r²SCAN predicts that NaZnGa (space group Cmcm) has an average volume per atom of 18.6 Å3/atom.
r²SCAN gives LiYB2C6 (space group P-6m2) an average volume per atom of 9.9 Å3/atom.
PBE gives CdLu₂O₄ (space group Fd3̄m, No. 227) a total magnetic moment per atom of 0.00 Bohr magnetons per atom.
r²SCAN gives Zr₂CN (space group R3̄m, No. 166) a bulk modulus B_0 of 247 GPa.
PBE predicts that OsBa₂O₅ (space group Cmcm, No. 63) (non-spin-polarized) has a formation energy from the elements of -2.01 eV per atom.
r²SCAN gives Fe₃Co₆Si₃O₁₆ (space group C2, No. 5) a largest site-resolved magnetic moment of 3.61 Bohr magnetons, a μ_0M of 0.94 T and an energy of the lowest non-ferromagnetic order relative to the ferromagnetic state of -89 meV per magnetic atom.
r²SCAN gives MnCuS₂ (space group I4̄2d, No. 122) a formation energy from the elements of -0.69 eV per atom.
r2SCAN+rVV10 predicts that PdCs₂Cl₄ (space group Cmce, No. 64) has an average volume per atom of 31.4 Å3/atom. In the lab, PdCs2Cl4 (P4/mmm) shows a volume of 36.76 Å³/atom (diffraction).
r2SCAN+U gives RuCoF₆ (space group R3̄, No. 148) a volumetric mass density of 4.56 g/cm³.
r²SCAN gives La3Pt3Bi4 (space group I-43d) an average volume per atom of 26.8 Å3/atom.
r²SCAN gives PtScP (space group Pnma, No. 62) a reaction energy for loss of scandium as a solid of 2.56 eV per atom.
r²SCAN predicts that Ba2LaFe3O9 (space group P-3m1) has a formation energy from the elements of -2.42 eV per atom.